DFT results

Formula & Space group & System & experiment & Theory & Remark & Result \\
\hline
K2Te & Fm-3m & - & a = 8.15 Å (fluorite, X-ray diffraction) & r²SCAN & - & lattice parameter along the a axis 8.182 Å \\
chalcopyrite MgSiP$_2$ & - & - & a = 5.718 Å (chalcopyrite, 298 K) & PBE+D3 & - & lattice parameter along the a axis 5.710 Å; unit cell dimension c 10.025 Å \\
MnB$_4$ & P2$_1$/c, #14 & - & - & LDA & - & E$_{form}$ -0.3 eV per atom \\
NdVO4 & I41/amd & - & - & r2SCANh & - & NAC-corrected ω$_{max}$ at Γ 974 cm^-1 \\
dolerophanite (Cu$_2$O$_5$S) & - & - & CuS0.5O2.5 (alloy, C2/m): saturation moment per atom 0.0575 μB (along b, 1.5 K, neutron diffraction) & HSEsol & in its own antiferromagnetic order & net spin moment 0.0 μ_B/atom \\
B2 CsBr & - & - & shear modulus 8.9 GPa (polycrystal, 293 K, Hill average computed from single-crystal elastic constants), Young's modulus 23 GPa (cubic, 293 K, polycrystal average from single-crystal data), Poisson's ratio 0.26 (cubic, polycrystal, 293 K), C11 31 GPa (cesium chloride, single crystal), C12 8.07 GPa (CsCl type, single crystal, 298 K, adiabatic) & r²SCAN & - & polycrystalline shear modulus G 9.24 GPa; effective isotropic Young modulus Y 23.1 GPa; isotropic Poisson ratio ν 0.251; elastic stiffness constant C$_{11}$ 30.5 GPa; elastic stiffness constant C$_{12}$ 7.9 GPa; elastic stiffness constant C$_{13}$ 7.9 GPa \\
Y$_2$C electride & - & - & volume 22.71 Å³/atom (diffraction) & rev-vdW-DF2 & - & V/N 23 Å³/atom \\
CaO$_2$H$_2$ & P-3m1, #164 & - & bulk modulus 33 GPa & LDA, Reuss's bound, as under hydrostatic pressure & - & B$_0$ 50 GPa \\
AuGa2 & Fm-3m & - & - & r2SCAN+D3 & - & polycrystalline shear modulus G 19.2 GPa; effective isotropic Young modulus Y 54.1 GPa; isotropic Poisson ratio ν 0.406; elastic stiffness constant C$_{11}$ 114 GPa; elastic stiffness constant C$_{12}$ 87.2 GPa; elastic stiffness constant C$_{13}$ 87.2 GPa \\
PrNi5 & P6/mmm & - & - & r2SCAN+D3 & 4f moments left out & spin magnetic moment μ$_S$ on the nickel atom 0.49 Bohr magnetons \\
C16 NiZr$_2$ & - & - & C33 144.8 GPa (single crystal, 293 K), C44 23.99 GPa (single crystal, 293 K), C66 9.66 GPa (single crystal, 293 K) & LAK & - & elastic stiffness constant C$_{33}$ 150 GPa; elastic stiffness constant C$_{44}$ 21.0 GPa; elastic stiffness constant C$_{66}$ 7.9 GPa \\
tetragonal zircon VBiO$_4$ & - & - & - & optB88-vdW & - & elastic stiffness constant C$_{33}$ 265 GPa; elastic stiffness constant C$_{44}$ 35.1 GPa; elastic stiffness constant C$_{66}$ 8.5 GPa \\
Bi$_4$Si$_3$O$_{12}$ & I-43d, #220 & - & - & LDA & - & polycrystalline shear modulus G 57.0 GPa; effective isotropic Young modulus Y 137 GPa; isotropic Poisson ratio ν 0.199; elastic stiffness constant C$_{11}$ 160 GPa; elastic stiffness constant C$_{12}$ 33.8 GPa; elastic stiffness constant C$_{13}$ 33.8 GPa \\
InCdCsTe$_3$ & C2/c, #15 & cell and ions relaxed in r2SCAN+rVV10 & band gap 1.78 eV (monoclinic) & r2SCAN0 & - & computed smallest direct band-gap energy E$_g$,dir 3.00 eV \\
TaPbSe$_2$ & P-6m2, #187 & - & volume 23.96 Å³/atom (diffraction) & r²SCAN & - & V/N 25 Å³/atom \\
NaH$_3$Se$_2$O$_6$ & P2$_1$/c, #14 & - & formation enthalpy -1316.6 kJ/mol (single crystal, 298.15 K, solution/reaction calorimetry) & PBE0 & - & E$_{form}$ -1.0 eV per atom \\